Calculated properties

SevenNet-l3i5 (machine-learned potential) predicts that Ba3ZrRuSnO9 (Amm2, no. 38) (remark: without LO-TO splitting) has a top zone-centre optical mode of 720 cm^-1.
rev-vdW-DF2 gives 2H-tungsten diselenide (P6_3/mmc, no. 194) (4 GPa) (remark: without LO-TO splitting) a top zone-centre optical mode of 309 cm^-1. When WSe2 (P63/mmc) at ambient pressure is measured, the highest zone-centre phonon is 310 cm⁻¹ (resonant Raman scattering).
GFN1-xTB (tight binding) predicts that SnSi3C4 (Amm2) (remark: without LO-TO splitting) has a top zone-centre optical mode of 812 cm^-1.
MACE-MPA-0 (machine-learned potential) gives AuZn2SbO4 (P2/m, no. 10) (remark: without LO-TO splitting) a top zone-centre optical mode of 451 cm^-1.
MACE-MPA-0 (machine-learned potential) gives Mg2HfTiO6 (P4/mmm, no. 123) (remark: without LO-TO splitting) a top zone-centre optical mode of 848 cm^-1.
PBEsol gives PbSrTi2O6 (Fm-3m, no. 225) (remark: without LO-TO splitting) a top zone-centre optical mode of 813 cm^-1.
MACE-MPA-0 (machine-learned potential) predicts that Ir2Cu (I4/mcm) (remark: without LO-TO splitting) has a top zone-centre optical mode of 408 cm^-1.
PET-OMat-S (machine-learned potential) predicts that Al4Cr3C6 (R-3m, no. 166) (remark: without LO-TO splitting) has a top zone-centre optical mode of 832 cm^-1.
SevenNet-0+D3(BJ) (machine-learned potential) gives InAlAsSb (Pmm2, no. 25) (under biaxial strain of +1.5% in the (100) plane, other dimensions fixed) (remark: without LO-TO splitting) a top zone-centre optical mode of 306 cm^-1.
r2SCAN predicts that trigonal Te (P3221) (remark: without LO-TO splitting) has a top zone-centre optical mode of 142 cm^-1. As measured, Te (P3221) has a highest zone-centre phonon of 141.1 cm⁻¹ (hexagonal (trigonal) tellurium, Raman).
LDA gives CsCl-type LaAg (Pm-3m, no. 221) (remark: without LO-TO splitting) a top zone-centre optical mode of 107 cm^-1.
MEAM (force field) predicts that cobalt (Fd-3m, no. 227) (remark: without LO-TO splitting) has a top zone-centre optical mode of 424 cm^-1.
r2SCAN predicts that zirconia (Fm-3m, no. 225) (lattice fixed to that of CeO2) (remark: without LO-TO splitting) has a top zone-centre optical mode of 423 cm^-1. Experiment gives unstrained ZrO2 (monoclinic, P21/c) a highest zone-centre phonon of 753 cm⁻¹ (powder, Raman spectroscopy).
PBE gives ordered Mg0.5Zn0.5O (P-4m2, no. 115) (under biaxial strain of +2.4% in the (100) plane, other dimensions fixed) (remark: without LO-TO splitting) a top zone-centre optical mode of 486 cm^-1.
PET-OMat-S (machine-learned potential) predicts that EuSnN2 (P3m1, no. 156) (remark: without LO-TO splitting) has a top zone-centre optical mode of 577 cm^-1.
PBEsol gives a sheet of Sn2CO2 (+3% biaxial strain in its plane) (remark: without LO-TO splitting) a top zone-centre optical mode of 641 cm^-1.
r2SCAN gives hexagonal-diamond Ge (P63/mmc) (remark: without LO-TO splitting) a top zone-centre optical mode of 300 cm^-1. In experiments on it, the highest zone-centre phonon is 299 cm⁻¹ (4-layer polytype, powder, Raman).
PET-OMat-S (machine-learned potential) predicts that a 2D sheet of NiBrI (remark: without LO-TO splitting) has a top zone-centre optical mode of 180 cm^-1.
MACE-MPA-0 (machine-learned potential) predicts that LaBiRu2O6 (R3, no. 146) (remark: without LO-TO splitting) has a top zone-centre optical mode of 474 cm^-1.
MACE-MPA-0 (machine-learned potential) predicts that PbMg5S2Se4 (Cm, no. 8) (remark: without LO-TO splitting) has a top zone-centre optical mode of 326 cm^-1.
MACE-MPA-0 (machine-learned potential) predicts that Ti12Pb2TlSn (P-6m2, no. 187) (remark: without LO-TO splitting) has a top zone-centre optical mode of 191 cm^-1.
MACE-MPA-0 (machine-learned potential) gives ordered Ga0.5Al0.5P (P-4m2, no. 115) (+1% equibiaxial strain in (001)) (remark: without LO-TO splitting) a top zone-centre optical mode of 430 cm^-1.
LDA gives GaAlSbAs (R3m, no. 160) (remark: without LO-TO splitting) a top zone-centre optical mode of 330 cm^-1.
PBEsol gives cadmium fluoride (P6_222, no. 180) (remark: without LO-TO splitting) a top zone-centre optical mode of 546 cm^-1. As measured, CdF2 (Fm-3m) has a highest zone-centre phonon of 315 cm⁻¹ (300 K, Raman scattering).